Relaxed structures from a DFT study of B on Te's site in Sb2Te3 (R-3m)

They can include metastable forms and reference structures, such as a clean host or a free molecule. Learned potentials proposed many of the starting structures, and made any amorphous part.

A periodic cell (BSb20Te29, charge -3), relaxed in r2SCAN+rVV10 with forces of up to 0.12 eV/Å left:
50
Lattice="10.7161 -3.7122 0 -4.2864 2.4748 -10.3073 0 14.8487 0" pbc="T T T"
Te -0.093 2.422 -10.257
Te 4.283 2.423 -10.278
Te -4.256 9.934 -10.264
Te -2.13 13.549 -10.295
Te 2.249 13.499 -10.168
Sb 2.19 8.521 -8.466
Sb 6.394 1.161 -8.412
Sb -2.168 8.663 -8.353
Sb -0.009 12.34 -8.365
Sb -2.216 16 -8.443
Sb 4.336 4.959 -8.341
Sb 4.28 12.21 -8.266
Sb 2.13 1.204 -8.202
Sb -0.018 4.941 -8.226
Sb 6.488 8.95 -8.202
Te -2.117 3.639 -6.664
Te 4.316 7.416 -6.675
Te 2.152 11.036 -6.678
Te -2.198 11.137 -6.65
Te 4.276 -0.093 -6.62
Te 2.134 3.711 -6.577
Te 6.415 3.659 -6.642
Te -0.003 7.425 -6.626
Te -0.005 14.818 -6.632
Te 6.399 12.503 -5.23
Te 8.551 9.883 -3.761
Te 4.292 2.299 -3.749
Te 8.579 2.322 -3.712
Te 2.179 6.102 -3.66
Te 6.479 6.114 -3.714
Te 0.059 9.854 -3.704
Te 4.413 9.867 -3.688
Te 2.255 13.54 -3.671
Te -0.09 2.463 -3.642
B 6.41 -1.45 -3.18
Sb 6.358 0.724 -2.353
Sb 8.341 -2.347 -2.092
Sb -0.001 12.344 -2.097
Sb 2.039 1.169 -1.956
Sb 4.293 4.827 -1.995
Sb 8.497 4.794 -1.989
Sb 2.215 8.648 -2.037
Sb 6.482 8.597 -2.008
Sb 4.541 12.446 -2.015
Sb -0.039 4.982 -1.822
Te 6.451 3.605 -0.053
Te 2.159 3.662 -0.032
Te 4.301 7.348 -0.041
Te 8.633 7.33 -0.043
Te 10.699 11.076 -0.022

A periodic cell (BSb20Te29, charge -1), relaxed in r2SCAN+rVV10:
50
Lattice="10.7161 -3.7122 0 -4.2864 2.4748 -10.3073 0 14.8487 0" pbc="T T T"
Te 4.255 2.519 -10.281
Te -4.255 2.503 -10.249
Te -2.128 6.226 -10.227
Te 2.122 6.175 -10.162
Te 6.445 6.205 -10.21
Te 0.018 9.927 -10.205
Te 4.298 9.887 -10.236
Te -2.13 13.655 -10.185
Te 2.157 13.658 -10.23
Te -0.011 2.537 -10.143
Sb 6.334 1.337 -8.442
Sb 0.092 5.129 -8.37
Sb 6.528 8.583 -8.394
Sb 4.282 12.375 -8.363
Sb -2.186 16.142 -8.373
Sb 1.9 1.396 -8.343
Sb 2.177 8.63 -8.267
Sb 4.291 4.962 -8.209
Sb -2.1 8.649 -8.207
Sb 0.053 12.388 -8.248
Te 6.416 3.709 -6.553
Te 4.318 7.426 -6.576
Te -2.161 11.161 -6.56
Te 2.159 11.203 -6.553
Te -0.019 14.907 -6.57
Te 4.517 -0.1 -6.489
Te -2.392 3.621 -6.458
Te 2.107 3.791 -6.545
Te 0 7.467 -6.501
Te 6.386 11.462 -6.371
B 6.423 -1.17 -5.696
Te -0.049 2.531 -3.729
Te 2.161 13.662 -3.688
Te 6.458 6.179 -3.61
Te 0.069 9.931 -3.607
Te 4.36 9.927 -3.61
Te 8.595 9.888 -3.629
Te 4.325 2.511 -3.534
Te 8.502 2.482 -3.522
Te 2.166 6.29 -3.549
Sb 6.426 -0.76 -3.418
Sb 8.468 -2.368 -2.082
Sb 2.13 1.397 -2.109
Sb 4.349 12.465 -2.144
Sb 4.265 4.949 -1.957
Sb 8.614 4.945 -2.019
Sb -0.154 5.017 -1.981
Sb 2.208 8.722 -1.867
Sb 0.019 12.456 -1.911
Sb 6.459 8.696 -1.841

A periodic cell (BSb20Te29, charge -3), relaxed in r2SCAN+rVV10:
50
Lattice="10.7161 -3.7122 0 -4.2864 2.4748 -10.3073 0 14.8487 0" pbc="T T T"
Te -2.123 6.19 -10.28
Te 0.015 9.874 -10.265
Te -2.141 13.563 -10.271
Te 4.273 2.508 -10.237
Te 2.119 6.121 -10.198
Te 6.413 6.276 -10.238
Te 2.211 13.611 -10.209
Te -4.239 17.291 -10.244
Te -0.06 2.468 -10.099
Sb 6.353 1.348 -8.457
Sb 0.067 5.115 -8.362
Sb 2.18 8.645 -8.365
Sb 1.897 1.415 -8.335
Sb -2.14 8.679 -8.262
Sb 0.067 12.382 -8.332
Sb 4.36 12.375 -8.265
Sb 4.284 5.023 -8.241
Sb 6.526 8.807 -8.169
Sb -2.257 16.083 -8.247
Te 6.424 3.718 -6.578
Te -0.025 7.475 -6.572
Te 4.307 7.479 -6.583
Te -2.175 11.172 -6.575
Te 2.15 11.159 -6.607
Te -0.001 14.848 -6.574
Te 4.504 -0.026 -6.457
Te 2.093 3.823 -6.534
Te -2.35 3.648 -6.406
Te 6.392 11.701 -6.14
B 6.42 -0.939 -5.513
Te 0.007 2.496 -3.694
Te 6.461 6.136 -3.671
Te 2.17 6.187 -3.677
Te 2.183 13.548 -3.68
Te 4.331 2.384 -3.637
Te 8.503 2.387 -3.604
Te 0.037 9.873 -3.65
Te 4.337 9.897 -3.628
Te 8.61 9.889 -3.622
Sb 6.425 -0.544 -3.227
Sb 8.513 -2.328 -2.108
Sb 2.127 1.359 -2.096
Sb 4.241 4.907 -2.114
Sb 4.377 12.43 -2.121
Sb 8.577 4.891 -2.019
Sb -0.13 5.157 -1.904
Sb 2.142 8.737 -1.865
Sb 6.477 8.681 -1.852
Sb 0.035 12.396 -1.906
Te 8.586 7.338 -0.017

A periodic cell (BSb38Te56, charge -3), relaxed in r2SCAN+rVV10:
95
Lattice="-4.2864 9.8991 -10.3073 -15.0026 3.7122 0 -4.2864 12.3739 10.3073" pbc="T T T"
Sb -8.692 12.434 -8.415
Sb -17.145 12.311 -8.345
Sb -12.944 12.332 -8.313
Te -15.038 11.069 -6.69
Te -10.741 11.118 -6.686
Te -8.564 14.832 -6.685
Te -12.821 14.889 -6.688
Te -17.351 14.774 -6.594
Te -6.212 11.033 -6.52
Te -4.277 7.898 -6.32
B -4.246 10.103 -5.66
Te -15.008 13.639 -3.761
Te -10.736 6.122 -3.653
Te -6.444 6.134 -3.708
Te -12.858 9.847 -3.684
Te -17.153 9.885 -3.7
Te -8.588 9.887 -3.728
Te -10.743 13.563 -3.702
Te -6.39 13.556 -3.7
Te -17.146 17.338 -3.708
Te -12.843 17.336 -3.679
Te -8.573 17.317 -3.712
Sb -4.269 10.538 -3.409
Sb -17.198 12.494 -2.252
Sb -6.328 8.791 -2.237
Sb -8.601 4.907 -2.082
Sb -6.417 15.988 -2.114
Sb -15.053 16.169 -2.118
Sb -17.146 19.725 -2.099
Sb -4.268 4.993 -1.976
Sb -14.957 8.682 -1.972
Sb -10.636 8.726 -2.023
Sb -12.799 12.416 -2.019
Sb -8.463 12.588 -1.996
Sb -10.693 16.14 -1.981
Sb -8.565 19.773 -1.98
Sb -12.876 4.921 -1.919
Sb -12.802 19.791 -1.925
Te -10.727 11.118 -0.064
Te -6.401 11.137 -0.074
Te -12.857 14.835 -0.058
Te -8.565 14.892 -0.059
Te -19.283 18.483 -0.067
Te -10.696 18.499 -0.06
Te -21.463 22.197 -0.057
Te -10.745 3.683 0.027
Te -2.168 3.711 -0.02
Te -12.855 7.416 -0.005
Te -8.518 7.413 -0.017
Te -4.296 7.436 -0.045
Te -15.005 11.126 -0.009
Te -17.174 14.854 -0.042
Te -14.995 18.547 -0.039
Te -17.143 22.245 0.021
Te -12.825 22.225 0.026
Te -8.591 22.227 -0.017
Te -6.405 3.696 0.058
Sb -8.466 9.979 1.842
Sb -15.111 13.666 1.786
Sb -17.196 17.283 1.846
Sb -19.329 20.859 1.776
Sb -14.966 6.281 1.858
Sb -10.482 6.4 1.888
Sb -4.284 9.919 1.866
Sb -17.137 9.957 1.875
Sb -12.859 9.969 1.913
Sb -10.773 13.577 1.91
Sb -6.458 13.584 1.852
Sb -12.91 17.302 1.905
Sb -15.056 21.008 1.944
Sb -6.34 6.223 1.952
Sb -10.706 20.982 2.065
Sb -8.641 17.351 2.228
Te -15.011 8.669 3.597
Te -10.646 8.707 3.627
Te -6.394 8.704 3.602
Te -17.144 12.397 3.58
Te -12.839 12.388 3.596
Te -8.54 12.378 3.578
Te -10.737 16.02 3.641
Te -6.46 16.029 3.6
Te -19.299 16.081 3.575
Te -15.018 16.069 3.567
Te -12.881 19.734 3.64
Te -17.187 19.758 3.578
Te -15.003 11.118 6.608
Te -6.417 11.137 6.645
Te -10.691 11.145 6.655
Te -17.128 14.819 6.689
Te -12.857 14.78 6.676
Te -8.572 14.832 6.666
Te -19.289 18.552 6.676
Sb -10.681 13.562 8.323
Sb -6.409 13.589 8.356
Sb -15.064 13.569 8.463

A periodic cell (BSb38Te56, charge -1), relaxed in r2SCAN+rVV10:
95
Lattice="-4.2864 9.8991 -10.3073 -15.0026 3.7122 0 -4.2864 12.3739 10.3073" pbc="T T T"
Sb -17.124 12.252 -8.5
Sb -8.796 12.418 -8.511
Sb -13.006 12.303 -8.375
Te -10.799 11.112 -6.763
Te -12.863 14.872 -6.751
Te -15.074 11.096 -6.738
Te -17.41 14.682 -6.682
Te -8.607 14.819 -6.748
Te -4.313 7.679 -6.593
Te -6.209 10.942 -6.611
B -4.28 9.863 -5.865
Te -6.477 6.131 -3.773
Te -17.197 9.867 -3.782
Te -8.623 9.889 -3.804
Te -15.042 13.614 -3.801
Te -17.195 17.312 -3.752
Te -8.622 17.295 -3.752
Te -10.758 6.184 -3.727
Te -12.876 9.886 -3.713
Te -6.385 13.549 -3.717
Te -10.785 13.591 -3.737
Te -12.88 17.321 -3.735
Sb -4.295 10.315 -3.612
Sb -6.324 8.712 -2.271
Sb -17.222 12.43 -2.269
Sb -8.469 12.369 -2.203
Sb -6.452 15.987 -2.161
Sb -8.645 4.956 -2.144
Sb -15.137 16.123 -2.143
Sb -10.776 16.078 -2.093
Sb -17.184 19.685 -2.132
Sb -8.596 19.792 -2.064
Sb -12.926 4.926 -1.998
Sb -4.296 4.953 -2.046
Sb -15.045 8.672 -2.018
Sb -10.739 8.711 -2.036
Sb -12.896 12.391 -2.023
Sb -12.886 19.787 -2.042
Te -10.768 3.679 -0.078
Te -2.199 3.7 -0.096
Te -12.899 7.414 -0.077
Te -8.574 7.402 -0.058
Te -4.336 7.416 -0.114
Te -15.039 11.106 -0.068
Te -10.765 11.127 -0.09
Te -6.426 11.107 -0.145
Te -17.211 14.832 -0.111
Te -12.897 14.82 -0.082
Te -8.608 14.799 -0.057
Te -19.316 18.481 -0.114
Te -15.036 18.529 -0.109
Te -10.747 18.53 -0.086
Te -21.469 22.216 -0.104
Te -17.18 22.256 -0.073
Te -12.888 22.251 -0.067
Te -6.454 3.693 -0.016
Sb -15.165 13.629 1.738
Sb -19.333 20.817 1.723
Sb -15.026 6.236 1.828
Sb -10.53 6.357 1.814
Sb -17.196 9.907 1.849
Sb -4.326 9.867 1.82
Sb -8.513 9.964 1.79
Sb -6.451 13.5 1.845
Sb -8.613 17.077 1.751
Sb -17.216 17.253 1.804
Sb -15.114 20.975 1.85
Sb -10.802 20.954 1.845
Sb -6.402 6.205 1.915
Sb -12.894 9.932 1.881
Sb -10.867 13.535 1.906
Sb -12.941 17.258 1.861
Te -15.063 8.641 3.546
Te -6.429 8.693 3.546
Te -17.191 12.363 3.527
Te -8.566 12.355 3.543
Te -19.292 16.041 3.543
Te -15.061 16.044 3.528
Te -10.744 16.021 3.528
Te -6.466 15.976 3.489
Te -17.198 19.736 3.526
Te -12.918 19.748 3.532
Te -10.689 8.678 3.566
Te -12.917 12.349 3.589
Te -15.044 11.084 6.533
Te -10.73 11.136 6.574
Te -6.457 11.13 6.568
Te -17.164 14.832 6.591
Te -12.891 14.824 6.576
Te -8.615 14.839 6.581
Te -19.321 18.557 6.594
Sb -10.734 13.564 8.236
Sb -15.037 13.581 8.291
Sb -6.442 13.587 8.269
Te -4.329 12.342 10.187

A periodic cell (BSb38Te56, charge -3), relaxed in r2SCAN+rVV10:
95
Lattice="-4.2864 9.8991 -10.3073 -15.0026 3.7122 0 -4.2864 12.3739 10.3073" pbc="T T T"
Sb -8.696 12.463 -8.428
Sb -17.126 12.332 -8.317
Sb -12.928 12.335 -8.311
Te -10.731 11.118 -6.658
Te -8.569 14.847 -6.659
Te -12.82 14.884 -6.663
Te -15.026 11.108 -6.647
Te -6.224 11.041 -6.503
Te -17.368 14.781 -6.537
Te -4.279 7.865 -6.316
B -4.268 10.075 -5.642
Te -8.56 9.894 -3.751
Te -15.021 13.641 -3.794
Te -10.73 6.137 -3.699
Te -6.428 6.148 -3.732
Te -17.152 9.892 -3.738
Te -12.851 9.86 -3.716
Te -10.752 13.578 -3.725
Te -6.416 13.581 -3.717
Te -17.166 17.318 -3.698
Te -12.848 17.336 -3.713
Te -8.576 17.314 -3.737
Sb -4.279 10.5 -3.394
Sb -6.343 8.792 -2.216
Sb -17.212 12.479 -2.224
Sb -8.608 4.911 -2.097
Sb -6.435 15.994 -2.118
Sb -15.082 16.151 -2.124
Sb -17.161 19.714 -2.107
Sb -12.887 4.917 -1.95
Sb -4.278 4.979 -2.002
Sb -14.982 8.683 -1.994
Sb -10.661 8.725 -2.029
Sb -12.839 12.417 -2.035
Sb -8.488 12.565 -1.999
Sb -10.723 16.13 -1.993
Sb -8.572 19.765 -1.99
Sb -12.827 19.779 -1.946
Te -10.717 11.127 -0.067
Te -6.394 11.14 -0.056
Te -12.847 14.832 -0.051
Te -8.559 14.883 -0.055
Te -10.697 18.508 -0.062
Te -10.73 3.666 -0.001
Te -6.418 3.697 0.032
Te -2.155 3.713 -0.023
Te -12.854 7.412 -0.025
Te -8.553 7.401 0.004
Te -4.275 7.432 -0.039
Te -14.998 11.115 -0.012
Te -17.166 14.851 -0.037
Te -19.281 18.505 -0.045
Te -14.993 18.54 -0.031
Te -21.453 22.23 -0.041
Te -17.14 22.249 0.012
Te -12.833 22.241 0.014
Te -8.582 22.234 -0.021
Sb -15.095 13.669 1.805
Sb -19.312 20.882 1.795
Sb -14.962 6.279 1.878
Sb -10.501 6.367 1.901
Sb -4.281 9.933 1.881
Sb -17.12 9.959 1.901
Sb -12.846 9.969 1.919
Sb -8.476 9.978 1.855
Sb -10.762 13.595 1.93
Sb -6.449 13.583 1.876
Sb -17.175 17.293 1.877
Sb -12.886 17.308 1.922
Sb -6.34 6.234 1.965
Sb -15.038 21.015 1.952
Sb -10.698 21.004 2.059
Sb -8.601 17.346 2.209
Te -14.994 8.668 3.63
Te -10.651 8.698 3.616
Te -6.397 8.7 3.624
Te -17.135 12.399 3.611
Te -12.832 12.375 3.623
Te -8.548 12.374 3.613
Te -6.445 16.031 3.632
Te -19.294 16.084 3.613
Te -15.005 16.063 3.608
Te -17.175 19.76 3.613
Te -10.718 16.041 3.665
Te -12.869 19.747 3.668
Te -14.993 11.092 6.565
Te -10.692 11.129 6.608
Te -6.42 11.127 6.622
Te -17.129 14.811 6.639
Te -12.86 14.786 6.629
Te -8.565 14.824 6.636
Te -19.283 18.538 6.63
Sb -10.698 13.549 8.302
Sb -6.413 13.585 8.338
Sb -15.061 13.557 8.41

A periodic cell (BSb38Te56, charge -1), relaxed in r2SCAN+rVV10:
95
Lattice="-4.2864 9.8991 -10.3073 -15.0026 3.7122 0 -4.2864 12.3739 10.3073" pbc="T T T"
Sb -17.116 12.268 -8.488
Sb -8.791 12.444 -8.519
Sb -12.984 12.311 -8.375
Te -15.071 11.088 -6.726
Te -10.784 11.129 -6.728
Te -8.61 14.827 -6.711
Te -12.868 14.879 -6.718
Te -4.32 7.67 -6.575
Te -6.223 10.958 -6.603
Te -17.439 14.685 -6.621
B -4.312 9.853 -5.831
Te -10.759 6.182 -3.783
Te -6.458 6.158 -3.81
Te -17.188 9.871 -3.806
Te -12.882 9.89 -3.758
Te -8.587 9.877 -3.832
Te -15.051 13.624 -3.838
Te -10.776 13.59 -3.768
Te -12.889 17.317 -3.783
Te -8.612 17.297 -3.788
Te -6.409 13.553 -3.746
Te -17.211 17.298 -3.735
Sb -4.301 10.294 -3.583
Sb -6.333 8.704 -2.256
Sb -17.227 12.421 -2.269
Sb -8.655 4.955 -2.17
Sb -8.482 12.348 -2.203
Sb -6.467 15.971 -2.173
Sb -15.148 16.115 -2.157
Sb -4.299 4.943 -2.065
Sb -10.755 8.702 -2.063
Sb -10.788 16.074 -2.119
Sb -17.196 19.673 -2.139
Sb -12.901 19.774 -2.071
Sb -8.61 19.779 -2.077
Sb -15.044 8.67 -2.041
Sb -12.91 12.387 -2.048
Te -10.753 3.675 -0.094
Te -2.19 3.702 -0.101
Te -12.893 7.415 -0.094
Te -4.324 7.411 -0.109
Te -15.033 11.102 -0.072
Te -10.756 11.124 -0.1
Te -6.425 11.116 -0.122
Te -17.21 14.834 -0.106
Te -12.889 14.82 -0.08
Te -8.613 14.793 -0.056
Te -19.316 18.487 -0.104
Te -15.031 18.539 -0.096
Te -10.748 18.524 -0.088
Te -21.468 22.227 -0.095
Te -17.178 22.256 -0.067
Te -12.894 22.251 -0.075
Te -6.471 3.699 -0.032
Te -8.588 7.404 -0.047
Sb -15.157 13.638 1.749
Sb -19.326 20.832 1.742
Sb -15.014 6.24 1.84
Sb -10.533 6.353 1.83
Sb -4.32 9.878 1.836
Sb -8.518 9.97 1.811
Sb -8.6 17.077 1.762
Sb -17.205 17.257 1.822
Sb -10.797 20.957 1.84
Sb -6.396 6.217 1.929
Sb -17.175 9.909 1.871
Sb -12.884 9.943 1.885
Sb -10.849 13.541 1.92
Sb -6.443 13.499 1.857
Sb -12.928 17.265 1.879
Sb -15.097 20.99 1.871
Te -6.467 15.988 3.531
Te -15.044 8.642 3.58
Te -10.693 8.681 3.556
Te -6.435 8.691 3.582
Te -12.92 12.344 3.611
Te -17.193 12.367 3.561
Te -8.575 12.352 3.583
Te -19.299 16.042 3.582
Te -15.057 16.047 3.562
Te -10.751 16.027 3.569
Te -17.2 19.741 3.561
Te -12.911 19.759 3.572
Te -15.042 11.072 6.509
Te -10.733 11.122 6.534
Te -6.446 11.12 6.536
Te -12.891 14.819 6.541
Te -8.605 14.829 6.546
Te -19.314 18.548 6.55
Te -17.163 14.822 6.556
Sb -10.742 13.552 8.219
Sb -6.447 13.581 8.247
Sb -15.048 13.569 8.272
Sb -17.217 17.298 8.281
Te -4.324 12.348 10.185

A periodic cell (BSb20Te29, charge -3), relaxed in r2SCAN+rVV10:
50
Lattice="10.7161 -3.7122 0 -4.2864 2.4748 -10.3073 0 14.8487 0" pbc="T T T"
Te 0.004 2.522 -10.261
Te 4.331 2.505 -10.251
Te 2.179 6.151 -10.294
Te 2.174 13.59 -10.294
Sb -2.166 16.16 -8.451
Sb 6.422 1.256 -8.364
Sb 4.343 4.965 -8.368
Sb 2.193 8.577 -8.386
Sb 6.535 8.748 -8.369
Sb 0.06 12.412 -8.395
Sb 4.282 12.376 -8.39
Sb 2.131 1.239 -8.295
Sb -0.013 4.894 -8.318
Sb -2.089 8.678 -8.314
Te 2.152 11.165 -6.68
Te 4.344 -0.015 -6.602
Te -2.178 3.679 -6.574
Te 2.152 3.748 -6.622
Te 6.44 3.728 -6.621
Te 0.017 7.472 -6.61
Te 4.291 7.475 -6.614
Te -2.139 11.156 -6.63
Te 6.446 11.183 -6.65
Te -0.016 14.878 -6.64
Te 4.277 2.43 -3.751
Te 4.39 9.883 -3.766
Te 8.667 2.406 -3.734
Te -0.01 2.517 -3.719
Te 6.481 6.139 -3.68
Te 0.066 9.92 -3.686
Te 8.577 9.868 -3.737
Te 2.202 13.671 -3.734
Te 2.214 6.192 -3.642
B 6.428 -1.194 -3.106
Sb 8.22 -2.2 -2.295
Sb 6.422 0.877 -2.33
Sb 4.645 12.599 -2.29
Sb 2.101 1.265 -2.015
Sb 4.335 4.898 -1.987
Sb 8.608 4.904 -1.996
Sb 0.028 4.967 -1.96
Sb 2.228 8.739 -1.987
Sb 6.473 8.677 -2.012
Sb 0.02 12.446 -2.025
Te 8.614 7.42 -0.061
Te 0.002 0.045 -0.022
Te 2.179 3.718 -0.004
Te 0.054 7.44 -0.024
Te 4.316 7.415 -0.022
Te 2.193 11.19 -0.022

A periodic cell (BSb38Te56, charge -3), relaxed in r2SCAN+rVV10:
95
Lattice="-4.2864 9.8991 -10.3073 -15.0026 3.7122 0 -4.2864 12.3739 10.3073" pbc="T T T"
Te -19.279 13.61 -10.295
Sb -17.128 12.37 -8.288
Sb -12.906 12.367 -8.306
Sb -8.579 12.352 -8.317
Te -15.005 11.122 -6.652
Te -10.736 11.123 -6.651
Te -8.59 14.831 -6.657
Te -4.285 7.443 -6.622
Te -6.416 11.115 -6.643
Te -17.182 14.812 -6.598
Te -12.869 14.849 -6.649
Te -6.401 6.133 -3.695
Te -17.229 9.917 -3.678
Te -8.592 9.969 -3.676
Te -6.482 13.542 -3.678
Te -15.022 13.658 -3.688
Te -17.085 17.293 -3.697
Te -10.694 6.209 -3.619
Te -12.878 9.924 -3.608
Te -10.733 13.616 -3.589
Te -12.832 17.328 -3.61
Te -8.55 17.309 -3.599
B -4.274 9.9 -3.147
Sb -6.05 8.892 -2.322
Sb -17.514 12.585 -2.272
Sb -19.291 15.654 -2.303
Sb -4.28 4.95 -1.963
Sb -8.497 5.001 -1.965
Sb -15.018 16.08 -1.989
Sb -17.159 19.737 -1.963
Sb -12.828 4.991 -1.918
Sb -15.031 8.722 -1.945
Sb -10.65 8.707 -1.946
Sb -12.931 12.402 -1.943
Sb -8.574 12.385 -1.945
Sb -6.4 16.024 -1.945
Sb -10.708 16.101 -1.922
Sb -12.833 19.804 -1.919
Sb -8.536 19.803 -1.915
Te -10.721 3.692 -0.006
Te -6.427 3.696 0.013
Te -2.151 3.702 0.013
Te -12.891 7.447 -0.016
Te -8.549 7.449 0.015
Te -10.747 11.145 0.011
Te -15.05 11.162 0.042
Te -12.868 14.85 0.031
Te -8.582 14.851 0.034
Te -19.284 18.493 0.025
Te -14.997 18.544 0.03
Te -10.71 18.556 0.029
Te -21.438 22.234 0.007
Te -17.143 22.242 0.006
Te -12.857 22.263 0.015
Te -4.296 7.395 0.069
Te -6.461 11.14 0.073
Te -17.131 14.851 0.058
Sb -6.406 6.18 1.914
Sb -17.2 9.906 1.927
Sb -12.946 9.923 1.944
Sb -8.593 9.918 1.938
Sb -6.469 13.542 1.921
Sb -15.077 13.607 1.926
Sb -17.179 17.246 1.918
Sb -19.315 20.894 1.906
Sb -14.98 6.186 2.022
Sb -10.648 6.259 1.952
Sb -4.328 9.874 1.975
Sb -10.772 13.592 2.01
Sb -12.897 17.297 1.994
Sb -8.566 17.308 2.023
Sb -15.056 20.99 1.988
Sb -10.714 21.023 1.983
Te -6.439 8.647 3.648
Te -14.992 8.641 3.683
Te -10.72 8.652 3.661
Te -17.147 12.349 3.663
Te -12.868 12.353 3.677
Te -8.587 12.362 3.662
Te -19.3 16.079 3.653
Te -15.013 16.077 3.664
Te -10.726 16.061 3.684
Te -6.421 16.085 3.67
Te -17.161 19.788 3.661
Te -12.857 19.789 3.669
Te -15.002 11.095 6.685
Te -10.711 11.119 6.698
Te -6.415 11.135 6.697
Te -8.567 14.838 6.69
Te -17.139 14.854 6.701
Te -12.87 14.851 6.699
Te -19.289 18.587 6.699
Sb -14.984 13.631 8.395
Sb -10.707 13.595 8.373
Sb -6.402 13.615 8.385

A periodic cell (BSb20Te29, net moment 1 μB), relaxed in HSE06 with forces of up to 0.10 eV/Å left:
50
Lattice="10.7161 -3.7122 0 -4.2864 2.4748 -10.3073 0 14.8487 0" pbc="T T T"
Te 4.299 2.494 -10.266
Te 6.458 -1.219 -10.223
Te -2.129 6.211 -10.217
Te 6.442 6.222 -10.202
Te 4.274 9.92 -10.224
Te 0.013 9.951 -10.208
Te -2.142 13.643 -10.171
Te 2.16 13.649 -10.239
Te -0.015 2.523 -10.11
Te 2.087 6.222 -10.093
Sb 6.538 8.559 -8.452
Sb 6.336 1.338 -8.429
Sb 0.116 5.145 -8.372
Sb 4.272 12.363 -8.362
Sb -2.193 16.14 -8.376
Sb 1.873 1.401 -8.329
Sb 4.289 4.948 -8.183
Sb -2.092 8.649 -8.219
Sb 2.183 8.644 -8.223
Sb 0.054 12.388 -8.233
Te 6.433 3.715 -6.572
Te 2.114 3.793 -6.562
Te 4.306 7.411 -6.583
Te -2.157 11.164 -6.598
Te -0.024 14.921 -6.58
Te 4.576 -0.143 -6.462
Te 0.008 7.508 -6.519
Te 2.153 11.232 -6.547
Te -2.405 3.573 -6.443
Te 6.375 11.424 -6.437
B 6.446 -1.234 -5.711
Te -0.062 2.549 -3.71
Te 2.155 13.667 -3.681
Te 4.265 2.556 -3.56
Te 6.439 6.17 -3.587
Te 4.345 9.927 -3.607
Te 8.608 9.882 -3.601
Te 0.065 9.974 -3.596
Sb 6.439 -0.83 -3.452
Te 8.531 2.504 -3.525
Te 2.162 6.305 -3.537
Sb 4.361 12.44 -2.182
Sb 8.473 -2.396 -2.083
Sb 2.128 1.425 -2.123
Sb 8.65 4.98 -2.083
Sb -0.162 5.014 -1.978
Sb 4.223 4.953 -1.967
Sb 2.217 8.718 -1.871
Sb 0.032 12.478 -1.896
Sb 6.463 8.695 -1.831

A periodic cell (BSb20Te29, charge -1), relaxed in DD-RSH-CAM:
50
Lattice="10.7161 -3.7122 0 -4.2864 2.4748 -10.3073 0 14.8487 0" pbc="T T T"
Te 4.288 2.502 -10.263
Te -4.251 2.501 -10.242
Te -2.127 6.223 -10.219
Te 6.444 6.207 -10.204
Te 0.022 9.93 -10.205
Te 4.29 9.894 -10.231
Te 2.161 13.648 -10.224
Te -2.131 13.66 -10.176
Te -0.027 2.521 -10.122
Te 2.12 6.198 -10.143
Sb 6.345 1.331 -8.438
Sb 0.103 5.129 -8.376
Sb 6.535 8.577 -8.403
Sb 4.289 12.369 -8.364
Sb -2.196 16.151 -8.362
Sb 1.901 1.399 -8.348
Sb 2.182 8.631 -8.266
Sb 4.287 4.955 -8.207
Sb -2.095 8.649 -8.208
Sb 0.055 12.387 -8.247
Te 6.415 3.708 -6.565
Te 4.313 7.416 -6.591
Te -2.16 11.161 -6.567
Te 2.155 11.199 -6.567
Te -0.02 14.917 -6.584
Te 4.526 -0.111 -6.495
Te -2.391 3.627 -6.46
Te 2.101 3.787 -6.547
Te 0.004 7.47 -6.519
Te 6.376 11.46 -6.391
B 6.423 -1.17 -5.707
Te -0.051 2.542 -3.74
Te 2.159 13.661 -3.691
Te 4.304 2.518 -3.551
Te 6.455 6.176 -3.598
Te 0.069 9.934 -3.596
Te 4.363 9.93 -3.608
Te 8.597 9.888 -3.618
Te 8.503 2.484 -3.527
Te 2.163 6.288 -3.535
Sb 6.433 -0.761 -3.439
Sb 8.475 -2.371 -2.074
Sb 2.119 1.402 -2.106
Sb 4.344 12.459 -2.138
Sb 4.257 4.949 -1.953
Sb -0.158 5.018 -1.975
Sb 8.617 4.955 -2.021
Sb 2.209 8.727 -1.865
Sb 0.016 12.459 -1.907
Sb 6.456 8.698 -1.837

A periodic cell (BSb20Te29, charge -3), relaxed in DD-RSH-CAM:
50
Lattice="10.7161 -3.7122 0 -4.2864 2.4748 -10.3073 0 14.8487 0" pbc="T T T"
Te -2.127 6.183 -10.278
Te 0.014 9.881 -10.263
Te -2.136 13.565 -10.27
Te 4.299 2.493 -10.232
Te 2.118 6.136 -10.183
Te 6.41 6.274 -10.242
Te 2.214 13.603 -10.201
Te -4.234 17.285 -10.235
Te -0.077 2.452 -10.082
Sb 6.36 1.346 -8.456
Sb 0.076 5.114 -8.368
Sb 2.187 8.642 -8.364
Sb 1.894 1.422 -8.333
Sb -2.139 8.677 -8.255
Sb 0.079 12.38 -8.333
Sb 4.357 12.376 -8.261
Sb 4.284 5.02 -8.244
Sb 6.535 8.79 -8.173
Sb -2.262 16.095 -8.232
Te 6.417 3.712 -6.584
Te -0.015 7.478 -6.579
Te 4.3 7.468 -6.586
Te 2.149 11.146 -6.615
Te -2.168 11.17 -6.578
Te -0.008 14.843 -6.588
Te 4.515 -0.035 -6.456
Te 2.093 3.828 -6.533
Te -2.347 3.654 -6.402
Te 6.385 11.702 -6.168
B 6.421 -0.942 -5.517
Te 4.318 2.396 -3.651
Te -0.003 2.511 -3.697
Te 6.453 6.135 -3.668
Te 2.166 6.186 -3.679
Te 2.184 13.542 -3.68
Te 8.501 2.393 -3.615
Te 0.031 9.881 -3.643
Te 4.336 9.899 -3.618
Te 8.617 9.89 -3.615
Sb 6.435 -0.552 -3.24
Sb 8.521 -2.335 -2.101
Sb 2.12 1.365 -2.102
Sb 4.229 4.909 -2.114
Sb 4.374 12.428 -2.115
Sb 8.579 4.893 -2.027
Sb -0.134 5.184 -1.903
Sb 2.134 8.744 -1.866
Sb 0.033 12.4 -1.903
Sb 6.479 8.689 -1.847
Te 8.582 7.338 -0.016
